Computed values

Q: What does r2SCAN+D3(BJ) give for Ge3N4 (P31c) (at 8 GPa)?
A: The V/N is 11.8 A^3/atom.

Q: What does PET-MAD-S 1.6+D3(BJ) (machine-learned potential) give for monoclinic SeS2 (selenium disulfide) (C2) (ε_biax = +1% in the (010) plane) (remark: doubtful: it relaxed to a cell whose proportions differ from the given one's by over 8%)?
A: The V/N is 26.5 A^3/atom.

Measurements on ZrSiO4 (I41/amd) find a volume of 10.99 Å³/atom (diffraction).
Q: What does DFT-r2SCAN give for ZrSiO4 (F-43m)?
A: The V/N is 23.4 A^3/atom.

Task: estimate the MACE-MPA-0 (machine-learned potential) result for trigonal NiPtSe2 (P-3m1).
Answer: V/N 17.6 A^3/atom

Measurements on unstrained Ca3SnO (Pm-3m) find a volume of 22.59 Å³/atom (diffraction).
Task: estimate the optB86b-vdW result for antiperovskite Ca3SnO (ε_biax = +0.75% in the (001) plane).
Answer: V/N 22.3 A^3/atom

Task: estimate the r2SCAN+rVV10 result for trigonal MoReS2Se2 (P3m1).
Answer: V/N 19.1 A^3/atom

Task: estimate the MACE-MPA-0 (machine-learned potential) result for trigonal ordered Ga0.5Sc0.5N (P3m1).
Answer: V/N 13.1 A^3/atom

Q: What does DFT-PBE give for epsilon-FeSi (P213) (-2% uniaxial strain along [001])?
A: The V/N is 10.9 A^3/atom.

Experimentally, unstrained MnS (F-43m) has a volume of 21.95 Å³/atom (diffraction).
Task: estimate the DFT-PBEsol result for orthorhombic MnS (manganese(II) sulfide) (Cmc21) (uniaxial [001] strain of +0.5%).
Answer: V/N 19.4 A^3/atom

Task: estimate the DFT-PBEsol result for monoclinic Sn5Zn2O7 (C2/m).
Answer: V/N 16.1 A^3/atom

Task: estimate the MACE-MPA-0 (machine-learned potential) result for TbIn2Ga (Fm-3m).
Answer: V/N 25.5 A^3/atom

Q: What does EAM (force field) give for tetragonal FeNi2 (I4/mmm) (ε_biax = +1.6% in the (001) plane)?
A: The V/N is 10.6 A^3/atom.

When TlBiS2 (R-3m) is measured, the volume is 26.59 Å³/atom (295 K, diffraction).
Task: estimate the DFT-PBEsol result for rhombohedral TlBiS2 (thallium bismuth sulfide) (R-3m).
Answer: V/N 26.1 A^3/atom

Q: What does DFT (LDA) give for GaAl3As4 (R3m)?
A: The V/N is 22.6 A^3/atom.

Task: estimate the SevenNet-l3i5 (machine-learned potential) result for Li2TaNbO6 (C2) (+1% biaxial strain in the (100) plane).
Answer: V/N 12.9 A^3/atom

When Fe3Si (Fm-3m) is measured, the volume is 11.34 Å³/atom (diffraction).
Q: What does DFT-PBEsol give for Fe3Si (Fm-3m)?
A: The V/N is 10.6 A^3/atom.